Computed values

Compound & Space group & System & Functional & Remark & Result & measured \\
\hline
Y2Pt5Si2 & P4/mmm & neutral Pt vacancy (next to 2 Si), 36-atom cell & GGA-PBEsol & - & electronic DOS in a window of about ±0.4 eV centered on the Fermi energy 0.377 states/eV per atom & - \\
In$_2$Pt$_3$ & P6$_3$/mmc, hexagonal & substitutional bismuth on the platinum site, 1 of 24 replaced & GGA-PBEsol & - & electronic DOS in a window of about ±0.4 eV centered on the Fermi energy 0.288 states/eV per atom & - \\
Nb7Ru & I4/mmm & neutral Nb vacancy (site 3 of 3), 32-atom cell, Nb-rich & r²SCAN & - & defect formation energy 3.47 eV & - \\
SnAg$_2$Te$_3$ & Cmc2$_1$, orthorhombic & - & PET-OMat-S (machine-learned potential) & - & ΔE$_f$ -0.15 eV/atom & - \\
Cu$_3$PdLa$_2$Ge$_4$ & P$\bar{4}$m2, tetragonal & neutral germanium antisite on the copper site (5-fold site), 30-atom supercell & GGA-PBEsol & - & electronic DOS in a window of about ±0.4 eV centered on the Fermi energy 0.386 states/eV per atom & - \\
Sr$_3$SbBr$_3$ & Pm$\bar{3}$m, cubic & substitutional bismuth on the antimony site, 1 of 4 replaced & B1WC & - & calculated largest eigenvalue gap in the neighborhood of the Fermi level 2.344 eV; calculated gap between the highest occupied and lowest unoccupied levels 2.344 eV & - \\
ZnCd$_2$Se$_3$ & P31m, trigonal & (10$\bar{1}$0) slab, slab thickness = 12.6 Å & HISS & - & calculated E$_g$ 2.73 eV & bulk ZnCd2Se3 (alloy, P63mc): band gap = 1.99 eV (295 K, photoluminescence) \\
In$_3$AlPt$_4$Ta$_4$ & P$\bar{4}$3m, cubic & - & GGA-PBEsol & - & mean atomic volume 19.4 A^3/atom & - \\
Cd$_2$Ho & P6/mmm, hexagonal & (11$\bar{2}$0) slab, slab thickness = 4.9 Å & GGA-PBEsol & doubtful & E$_{surf}$ 0.95 J/m2 & - \\
PdBaS$_2$ & Cmcm, orthorhombic & - & WC & - & ΔE$_f$ -1.37 eV/atom & - \\
CdZnPtPd$_3$ & I4/mmm, tetragonal & - & GGA-PBEsol & - & Θ$_D$ (elastic) 289.0 K & - \\
ordered In$_{0.5}$Ga$_{0.5}$Sb & Pmn2$_1$, orthorhombic & (110) slab, slab thickness = 8.7 Å & HSE & - & calculated E$_g$^dir 1.133 eV & bulk In0.5Ga0.5Sb (alloy, F-43m): band gap = 0.43 eV \\
W3VS4Te4 & P3m1 & Se substituting for Te (site 2 of 4), 1 in 16 & r2SCAN+D3(BJ) & - & ΔE$_{sub}$ -1.01 eV & - \\
Ta4Co5Sb5 & I-4 & - & r²SCAN & - & a-axis lattice constant 9.261 Å; unit-cell parameter c 5.913 Å & - \\
Ni3Fe & R-3m & (11-20) surface, 3.7 Å film & GGA-PBEsol & - & E$_{surf}$ 2.66 J/m2 & - \\
W$_3$Ti$_5$C$_4$ & R3m, rhombohedral & substitutional vanadium on the tungsten site (site 3 of 3), 1 of 12 replaced & r2SCAN+D3(BJ)-ATM & - & electronic DOS in a window of about ±0.4 eV centered on the Fermi energy 0.660 states/eV per atom & - \\
YPdCd & P-62m & - & r²SCAN & - & ΔE$_f$ -0.74 eV/atom & - \\
PdSe2 & P21/c & Te substituting for Se, 12.5% Te & SCAN+rVV10 & - & calculated largest eigenvalue gap in the neighborhood of the Fermi level 0.572 eV; calculated gap between the highest occupied and lowest unoccupied levels 0.572 eV & undoped PdSe2 (Pbca): band gap = 0.4 eV (thermal gap) \\
Y2RhNi3Ga4 & C222 & - & r²SCAN & - & a-axis lattice constant 5.762 Å; b lattice parameter 5.763 Å; unit-cell parameter c 9.838 Å & - \\
Ta2W3Mo3 & Pmm2 & neutral W-on-Ta antisite (next to 4 Mo, 4 Ta and 6 W), 32-atom cell & r²SCAN & - & electronic DOS in a window of about ±0.4 eV centered on the Fermi energy 0.428 states/eV per atom & - \\
Al$_4$FeY & Pmma, orthorhombic & (001) slab, slab thickness = 13.3 Å & mBEEF & - & E$_{vac}$ − E$_F$ 3.73 eV & - \\
KLaYMnO5 & Imm2 & - & r²SCAN & - & total magnetic moment per atom 0.44 Bohr magnetons per atom & - \\
CuAg$_3$ & P4/nmm, tetragonal & (100) slab, slab thickness = 5.7 Å & r²SCAN & - & nearest-neighbor distance averaged over all atoms 2.674 Å; film thickness measured between the outermost atomic centers 4.763 Å; separation of the closest pair of atoms 2.448 Å & - \\
Pb$_2$HgMgS$_2$Se$_2$ & P2/m, monoclinic & - & HLE17 & - & hole eff. mass (directional harmonic avg.) 0.606 mₑ & - \\
Al$_7$P$_3$As$_4$ & R3m, rhombohedral & neutral aluminum antisite on the arsenic site (site 2 of 4), 56-atom supercell & r²SCAN & doubtful & total spin magnetic moment of the cell 0.222 μB; highest spin moment of any atom 0.039 μB & - \\
Al$_2$NbTi$_3$C$_2$ & P3m1, trigonal & substitutional zirconium on the niobium site, 1 of 4 replaced & GGA-PBEsol & - & ΔE$_{sub}$ 0.16 eV & - \\
NbTa$_2$Te$_4$ & Pm, monoclinic & - & optB88-vdW & - & electronic DOS in a window of about ±0.4 eV centered on the Fermi energy 0.449 states/eV per atom & - \\
NiFe$_2$V & P4/mmm, tetragonal & neutral interstitial hydrogen atom, 32-atom supercell & r²SCAN & doubtful & largest displacement magnitude among host-lattice atoms 0.037 Å & - \\
InNbZr$_2$ & P4/mmm, tetragonal & - & optB86b-vdW & doubtful: it includes the strain energy of another functional's geometry & ΔE$_f$ -0.19 eV/atom & - \\
MoNbCN & P$\bar{6}$m2, hexagonal & substitutional antimony on the molybdenum site, 1 of 8 replaced & r2SCAN-L & doubtful: it includes the strain energy of another functional's geometry & ΔE$_{sub}$ 5.18 eV & - \\
Hf4NbN4 & I4/m & (001) surface, 9.1 Å film & HSEsol & - & E$_{vac}$ − E$_F$ 2.93 eV & - \\
B$_2$S$_2$SeTe & P$\bar{1}$, No. 2 & - & HSE06+D3 & doubtful: the cell and its end members may not have kept one structure & energy relative to the composition-weighted average of BSeS and BTeS in their P$\bar{1}$ forms -0.969 meV atom⁻¹ & - \\